crystal  symmetry  system  method  atomic volume [Å3/atom]  lab value
1T-PtSe2  P-3m1, no. 164  biaxially strained by +3% in the (0001) plane  DFT (LDA)  19.6  unstrained PtSe2 (P-3m1): volume 20.18 Å³/atom (diffraction)
intermetallic Fe2Co3Cu3  P4mm, no. 99  biaxially strained by +1.2% in the (001) plane  SevenNet-0 (machine-learned potential)  11.5  -
scandium aluminum nitride (ScAlN2)  Cm, no. 8  -1.5% [001] uniaxial strain  DFT-PBE  12.3  -
PbSiC2  Pmm2, no. 25  under 0.5 GPa  DFT (LDA)  14.7  -
thallium vanadium selenide (Tl3VSe4)  I-43m, no. 217  -  revPBE  32.4  -
GeSi7  P-4m2, no. 115  -  GFN1-xTB (tight binding)  22.2  -
indium gallium magnesium oxide (InGaMgO4)  R3m, no. 160  -  PET-OMat-S (machine-learned potential)  12.1  -
wurtzite BeSe  P63mc  -  MACE-MPA-0 (machine-learned potential)  17.9  -